DFT results

* NbRuWTe6 (P-62c): r2SCAN+rVV10 atomic volume 28.6 Å³ per atom
* Cu<sub>2</sub>ZnGe<sub>2</sub> (#164): r2SCAN atomic volume 15.3 Å³ per atom
* ScGa<sub>2</sub>CrSe<sub>6</sub> (#8): r2SCAN+rVV10 computed E<sub>gap</sub> 0.74 eV
* BaCuO<sub>2</sub> (#5): r2SCAN+U+rVV10 E(trial's own order) − E(lowest order found, collinear or not) 0.0 meV per magnetic atom, energy gain of noncollinear order at fixed geometry 0.0 meV per magnetic atom, noncollinear stabilization energy relative to the most stable collinear configuration 0.0 meV per magnetic atom, E(lowest coplanar or collinear) − E(noncoplanar) 0.0 meV per magnetic atom, energy of the FM state above the lowest magnetic order (collinear or noncollinear) 68 meV per magnetic atom, μ₀M (noncollinearity allowed) 0.00 T
* VPt<sub>2</sub>Al<sub>4</sub> (#166): r2SCAN density 8.43 g/cm^3, cohesive energy per atom 5.26 eV/atom, DOS at the Fermi level 0.359 per eV per atom
* NbV<sub>5</sub>C<sub>3</sub> (021) surface (#12): r2SCAN E<sub>surf</sub> 2.96 J/m2
* Ti<sub>4</sub>Mn<sub>5</sub>Al (#83): r2SCAN ΔE<sub>f</sub> -0.18 eV/atom
* As2O3F4 (C2/c), (11-1) surface: r2SCAN E<sub>surf</sub> 0.02 J/m2
* Mn<sub>2</sub>Ir (116) surface (#141): r2SCAN WF 4.76 eV
* CdBeO<sub>2</sub> (#113): r2SCAN computed E<sub>gap</sub> 0.83 eV
* Ca<sub>3</sub>V<sub>5</sub>O<sub>12</sub> (#4): a learned potential, on a structure that the potential relaxed and DFT didn't MLIP-relaxed volume (no DFT relaxation) 11.60 Å³ per atom, MLIP formation energy (MLIP-relaxed structure, no DFT relaxation) -2.785 eV/atom, ML-potential decomposition energy (negative if stable, structure relaxed by the potential and not by DFT) 89 meV/atom
* HfGe<sub>5</sub> (#63), no spin: r2SCAN density 7.31 g/cm^3, cohesive energy per atom 4.38 eV/atom, DOS at the Fermi level 0.181 per eV per atom
* TeO (P21): r2SCAN+rVV10 atomic volume 20.9 Å³ per atom
* CrSi<sub>4</sub>O<sub>11</sub> (#1): r2SCAN+U+rVV10 atomic volume 14.4 Å³ per atom
* orthorhombic MnP: r2SCAN atomic volume 12.3 Å³ per atom [measured: volume = 12.34 Å³/atom (diffraction)]
* cristobalite-type PON (#24): HSE06 computed lowest direct bandgap 7.28 eV